Within HSE06+D3, ordered KTe₀.₅Se₀.₅ (space group P31m, No. 157) is found to have a calculated band gap of 1.13 eV.

Within r2SCANh, In2 O7 Ti2 (space group Fd-3m, No. 227) is found to have a calculated minimum direct band gap of 2.10 eV, a bandgap calculated with spin–orbit coupling (SOC) of 1.91 eV, a D_calc of 5.97 g/cm3 and an energy above the convex hull of competing phases of 111 meV atom⁻¹.

Li1 Mg1 N12 Sc6 Zr4 (space group Fmm2, No. 42) was studied in DFT (r2SCAN), where its D_calc equals 5.03 g/cm3, its energy above the convex hull of competing phases equals 15 meV atom⁻¹, its cohesion energy equals 6.44 eV/atom and its density of states at the Fermi level equals 0.09 per eV per atom.

As2 Ca1 Si1 (space group Pna2₁, No. 33) was studied in DFT (r2SCAN), where its shear elastic modulus equals 30 GPa and its modulus of elasticity in tension equals 75 GPa.

the (102) Be1 Hg1 Te2 surface (space group I-42d, No. 122) was studied in r2SCAN+rVV10, where its surface formation energy equals 0.39 J/m².

Measurements on Mo2C (Pbcn) find a formation enthalpy of -52.3 kJ/mol (orthorhombic, 298 K). orthorhombic molybdenum hemicarbide was studied in DFT (r2SCAN), where its E_form equals -0.13 eV/atom.

Within HSE06+D3, Hf1 I2 (space group P6₃/mmc, No. 194) is found to have an E_form of -0.87 eV/atom.

When Be1 Ge1 N2 (Pmc21) is measured, the band gap is 4.9 eV (powder, diffuse reflectance). Within hybrid DFT (HSE06), Be1 Ge1 N2 (space group Pmc2₁, No. 26) is found to have a calculated minimum direct band gap of 4.86 eV, a bandgap calculated with spin–orbit coupling (SOC) of 4.86 eV, a D_calc of 4.99 g/cm3 and an energy above the convex hull of competing phases of -152 meV atom⁻¹.

Within r2SCAN, from the Fermi surface, B2 Mn1 Tc1 (space group I4₁md, No. 109) is found to have a mean free-carrier plasma frequency ωpl of 3.50 eV.

ZnSi2O5 (space group Pnnm) was studied in r2SCAN, of the electrons alone, at long wavelengths, where its birefringence magnitude equals 0.034 and its refractive index equals 1.715.

Within DFT (r2SCAN), the (010) surface of Sn2SeS (space group Pmc21) is found to have a surface formation energy of 0.19 J/m².

the (20-23) N5 Ta1 Ti4 surface (space group P6₃/mmc, No. 194) was studied in DFT (r2SCAN), where its surface formation energy equals 2.51 J/m².

Within r2SCAN+rVV10, the (113) surface of AlSb (space group P-421m) is found to have a surface formation energy of 0.68 J/m².

Within DFT (r2SCAN), B3 O12 Ta2 V1 (space group I4₁/amd, No. 141) is found to have an E_form of -2.72 eV/atom.

Ba5CaP3 (space group P31m) was studied in DFT (r2SCAN), where its minimum plasma energy over polarizations equals 0.96 eV, its ratio of the second-largest to the largest principal plasma energy equals 1, its α_sol (flat surface) equals 75 %, its visible light transmission (VLT) at 200 nm film thickness equals 1 %, its localized surface plasmon resonance quality factor −ε1/ε2 at 555 nm equals 0.00 and its reflectance at 555 nm equals 24 %.

Within Boltzmann equation in PET-OMat, on a structure that the potential relaxed and DFT didn't, Cu1 O2 Pd1 (space group Pmmm, No. 47) (temperature: 300) is found to have a coherence (tunnelling) conductivity normalised to total κL at room temperature (BTE, MLIP force constants) of 0.31 %, a fractional four-phonon scattering rate Γ4/Γ_tot of heat-carrying phonons at room temperature from the Boltzmann transport equation (BTE) using an ML interatomic potential of 8.6 %, a phonon mean free path at 50% cumulative lattice thermal conductivity at room temperature (BTE, machine-learning potential) of 71.1 nm, a BTE-calculated a-axis lattice thermal conductivity κL at room temperature using a machine learning potential (MLP) of 28.69 W/m·K, a κ_lat along the b axis at room temperature from the phonon Boltzmann equation with a machine-learned potential of 48.00 W/m·K and a κph ∥ c (300 K, BTE, ML potential) of 30.31 W/m·K.